DFT results

Na2HfTe3 (space group C2/m), (10-1) surface, slab: large | the study of adsorption in HSE06 (starting from r²SCAN+rVV10's structures) | CO adsorption energy (HSE06) -0.68 eV
Cu$_7$Ag(001) surface (space group Pmmm, #47) | r2SCAN | workfunction 4.29 eV
Sr4IrO6 (space group R-3c) | r²SCAN+rVV10 | elastic shear modulus 54 GPa | Young's modulus E 139 GPa
Zr$_3$Zn$_{17}$ (space group Im-3, #204) | r2SCAN | elastic shear modulus 62 GPa | Young's modulus E 154 GPa
YCdTiO$_4$F (space group Pnma, #62) | r2SCAN | net spin moment 0.00 Bohr magnetons per atom
KTaSi$_2$O$_7$ (space group P4/mbm, #127) | HSE06 | computed minimum direct band gap 5.33 eV | bandgap calculated with spin–orbit coupling (SOC) 5.19 eV
Ba2Sc7Hf2In3C3O2 (space group P4mm) | r2SCAN | net spin moment 0.00 Bohr magnetons per atom
H8Si9C4O15F6 (space group P1) | r2SCAN | calculated density 1.97 g/cm³ | E$_{compound}$ − E$_{competing}$ phases 23 meV per atom | cohesive energy of the solid 5.58 eV atom⁻¹
RhSn$_{10}$Ge$_4$AsO$_{32}$ (space group Fmmm, #69) | r2SCAN | elastic shear modulus 104 GPa | Young's modulus E 269 GPa
SrCa2SnTe4 (space group R-3m) | r²SCAN+rVV10 | bulk elastic modulus 41 GPa
LiGeO$_2$F (space group Pm, #6) | r2SCAN | net spin moment 0.00 Bohr magnetons per atom
Zr$_6$C$_5$O(10-1) surface (space group C2/m, #12) | r2SCAN | workfunction 3.12 eV
Zr30Ag5In12Ga (space group I422) | PBEsol | bulk elastic modulus 110 GPa
HoCuIn(20-21) surface (space group P-62m, #189) | r2SCAN | surface energy σ 1.31 J m-2
BiScO3 (space group C2/c) | r²SCAN+rVV10 | electron effective mass 0.54 m₀
BaSr$_2$AlO$_4$F (space group I4/mcm, #140) | PBEsol, at the ground state's structure | estimated E$_C$ − E_5d(Ce³⁺) 1.11 eV
La$_2$NSe(101) surface (space group P4/nmm, #129) | r2SCAN | workfunction 2.77 eV
As2Te3 (space group P21/c) | HSE06+D3 | mean atomic volume 27.3 Å³ per atom [measured: As2Te3 (C2/m): volume 28.35 Å³/atom (300 K, diffraction)]
tetragonal CoCuZn2Sb2 (space group I-42d) | r²SCAN+rVV10 | bulk elastic modulus 107 GPa
Ba$_4$HgFe$_3$(SO$_4$)$_8$ (space group P-3, #147) | r²SCAN+U | ΔE$_f$ -2.02 eV atom⁻¹
RbAg2NbS4 (space group I222), (103) surface | r2SCAN | surface energy σ 0.19 J m-2
BiNbO$_5$ (space group Cc, #9) | r2SCAN | calculated density 7.08 g/cm³ | E$_{compound}$ − E$_{competing}$ phases 155 meV per atom | cohesive energy of the solid 5.10 eV atom⁻¹
pyrochlore lanthanum cerate(211) surface | r2SCAN | surface energy σ 1.14 J m-2
Ta$_2$Ni$_3$Pd$_3$(113) surface (space group P4mm, #99), non-spin-polarized | r2SCAN | surface energy σ 2.31 J m-2